Computed values

Compound, Symmetry, Case, Functional, Remark, Result, experiment
SnSi4C5, R3m, -, DFT-LDA, -, volume 11.2 Å³ per atom, -
ordered ScGa0.5Al0.5O3, "Cm, No. 8", -, DFT-LDA, -, volume 10.6 Å³ per atom, -
hexagonal ILi, -, -1.5% biaxial strain in the (0001) plane, PBE+D3, -, mean electronic relative permittivity 3.276; long-wavelength refractive index (mean over directions) 1.810; birefringence (extraordinary less ordinary index) 0.005, "unstrained ILi (NaCl type, Fm-3m): refractive index 1.955 (at 589 nm, 291 K); unstrained ILi (phase not stated): electronic permittivity 3.8 (square of refractive index)"
ordered HgS0.6Se0.2Te0.2, "Imm2, No. 44", -, DFT (r2SCAN), -, volume 28.6 Å³ per atom, -
ordered Ga0.75Al0.25P, "P-4m2, No. 115", -, PET-MAD-S 1.6 (machine-learned potential), -, energy of formation -0.58 eV per atom, -
InNaO8W2, "P2, No. 3", -, DFT-LDA, -, energy relative to the P2/c order with 0% unlike pairs 0.561 meV/atom, -
AlAs2Ga2P, "P3m1, No. 156", -1.5% biaxial strain in the (11-20) plane, DFT (PBEsol), without LO-TO splitting, top optical phonon 425 cm⁻¹, -
BrCu2N, "P-4m2, No. 115", -, PET-OMAD-S (machine-learned potential), -, volume 15.7 Å³ per atom, -
Au2P2Pb, "Cmcm, No. 63", +0.75% biaxial strain in the (001) plane, DFT (PBEsol), -, "density of states within about 0.2 eV of the Fermi level 0.322 states/eV per atom; energy relative to the unstrained cell 1.215 meV/atom; mean in-plane stress, positive in tension 1.311 GPa", -
TaNb2N3, Immm, -, DFT (PBE), -, density of states within about 0.2 eV of the Fermi level 0.449 states/eV per atom, -
NbZn2Zr, "Amm2, No. 38", -, PET-OMat-S (machine-learned potential), -, bulk modulus 110 GPa, -
MnMoP2, "P-3m1, No. 164", -, DFT-LDA, -, density of states within about 0.2 eV of the Fermi level 0.468 states/eV per atom; mean Fermi velocity 4.042 10⁵ m/s; spin polarisation near the Fermi level -4.14 %; largest spin moment on one atom 1.686 μB, -
AsPPb2S6, "C2/m, No. 12", -, DFT (PBE), -, density of states within about 0.2 eV of the Fermi level 0.442 states/eV per atom, -
Co2Pt2PdNi, C2/m, -0.5% biaxial strain in the (001) plane, MACE-MPA-0 (machine-learned potential), -, volume 13.4 Å³ per atom, -
BiLi2O6Sb, "P4/m, No. 83", -, HSEsol, -, computed band gap 1.28 eV, -
Heusler TiCo2Mn, Fm-3m, -, DFT (PBE), -, elastic Debye temperature 473.7 K, -
ordered Pt5TlAs0.5P0.5, "Pmmm, No. 47", -2.4% uniaxial strain along [100], DFT (PBEsol), -, volume 16.1 Å³ per atom, -
CoFe2Pd, "Imm2, No. 44", on the lattice of Fe2CoNi, DFT-LDA, -, density of states within about 0.2 eV of the Fermi level 1.384 states/eV per atom; mean Fermi velocity 2.220 10⁵ m/s; spin polarisation near the Fermi level 10.04 %; largest spin moment on one atom 2.132 μB, -
ordered W0.25Mo0.75N, "P-6m2, No. 187", -, PET-OMat-S (machine-learned potential), without LO-TO splitting, top optical phonon 596 cm⁻¹, -
BaHg, "Pm-3m, No. 221", +2% biaxial strain in the (001) plane, DFT (PBE), without LO-TO splitting, top optical phonon 63 cm⁻¹, -
AsNb, "I4_1md, No. 109", on the lattice of NbP, DFT (PBEsol), -, lowest optical phonon at the zone centre (negative if imaginary) 161.8 cm⁻¹, -
ordered Sc0.5In0.25Al0.25N, "R-3m, No. 166", -, PET-OMat-S (machine-learned potential), without LO-TO splitting, top optical phonon 651 cm⁻¹, -
VOBr, -, sheet, revPBE, -, density of states within about 0.2 eV of the Fermi level 0.831 states/eV per atom; spin polarisation near the Fermi level 100 %; largest spin moment on one atom 1.957 μB, -
Cu3RuTi2W2, "I4mm, No. 107", -, vdW-DF, -, volume 15.1 Å³ per atom, -
Cr2O4Zn, "Fd-3m, No. 227", spins alternating (001) planes, PBEsol+U, doubtful: it includes the strain energy of another functional's geometry, energy relative to the ferromagnetic start -12.72 meV per Cr atom, -
NiO3Sb, "P4mm, No. 99", -, r2SCAN+rVV10, -, density of states within about 0.4 eV of the Fermi level 0.335 states/eV per atom, -
AuBClN, "P3m1, No. 156", -, AM05, -, mean Fermi velocity 1.798 10⁵ m/s, -
BCuGaTe4, "I-4, No. 82", -1% uniaxial strain along [001], DFT (PBEsol), -, density of states within about 0.2 eV of the Fermi level 0.396 states/eV per atom, -
LaNiHgSi, Cmmm, -, DFT (r2SCAN), -, energy of formation -0.55 eV per atom, -
GaInSe3, "P6_3/mmc, No. 194", -, WC, doubtful: it includes the strain energy of another functional's geometry, energy of formation -0.41 eV per atom, -
wurtzite AsGa, -, -1.5% uniaxial strain along [11-20], DFT (r2SCAN), -, lowest optical phonon at the zone centre (negative if imaginary) 59.56 cm⁻¹, -
AlB2Fe2 MAB phase, -, +1.6% biaxial strain in the (001) plane, DFT (PBE), -, "density of states within about 0.2 eV of the Fermi level 0.432 states/eV per atom; spin polarisation near the Fermi level -11.52 %; largest spin moment on one atom 1.317 μB; energy relative to the unstrained cell 6.348 meV/atom; mean in-plane stress, positive in tension 6.670 GPa", "unstrained AlB2Fe2 (Cmmm): ordered moment 1.22 μB (for Fe, 5 K, SQUID saturation magnetization per Fe atom)"